First-principles data

When PbCo₂Mn (No. 225) (uniaxial [001] strain of +0.75%) is calculated with GGA-PBEsol, the net magnetic moment is 1.3 μB per atom.

When Ni₂CoMn (No. 47) ((001) biaxial strain, ε = -1.5%) is calculated with LDA, the net magnetic moment is 0.0 μB per atom.

When Cd₃V (No. 221) is calculated with PBEsol+SOC (remark: not the ground state), the net magnetic moment is 0.7 μB per atom.

We ran HSE on Cs2NaMnH6 (P-3m1) and found that its net magnetic moment is 0.2 μB per atom.

When WPt2Co (Cmcm) (at 6 GPa) is calculated with r2SCAN+rVV10, the net magnetic moment is 0.5 μB per atom.

We ran HISS on Co2Pd3Pt3 (Fmmm) (remark: not the ground state) and found that its net magnetic moment is 0.2 μB per atom.

We ran PBEsol+SOC on Co₄Mn₂SiGe (No. 123) and found that its net magnetic moment is 1.2 μB per atom.

We ran GGA-PBEsol on Mn3Au5 (Cmmm) (at 6 GPa) and found that its net magnetic moment is 1.5 μB per atom.

We ran LDA on FeBe₅ (No. 216) (uniaxial [001] strain of +3%) and found that its net magnetic moment is 0.2 μB per atom.

We ran HSE on CuSr₂F₈ (No. 12) and found that its net magnetic moment is 0.1 μB per atom.

We ran LDA on CoUGe (No. 194) and found that its net magnetic moment is 0.5 μB per atom. In the lab, CoUGe (Pnma) shows a saturation moment per atom of 0.017 μB.

We ran GGA-PBEsol on TaCo6Ti5 (Cmmm) (remark: doubtful) and found that its net magnetic moment is 0.4 μB per atom.

When monoclinic Cr₅Te₈ is calculated with HSEsol, the net magnetic moment is 1.1 μB per atom. When CrTe1.6 (alloy, C2/m) is measured, the saturation moment per atom is 0.9231 μB (saturation magnetization).

When PdF2-type nickel difluoride (↑↑↓↓ spin order) is calculated with WC, the net magnetic moment is 0.0 μB per atom.

We ran vdW-DF2 on Co₇Ti (No. 187) (remark: doubtful) and found that its net magnetic moment is 1.1 μB per atom.

When Ag₂Mn₃ (No. 139) is calculated with HSE, the net magnetic moment is 2.6 μB per atom.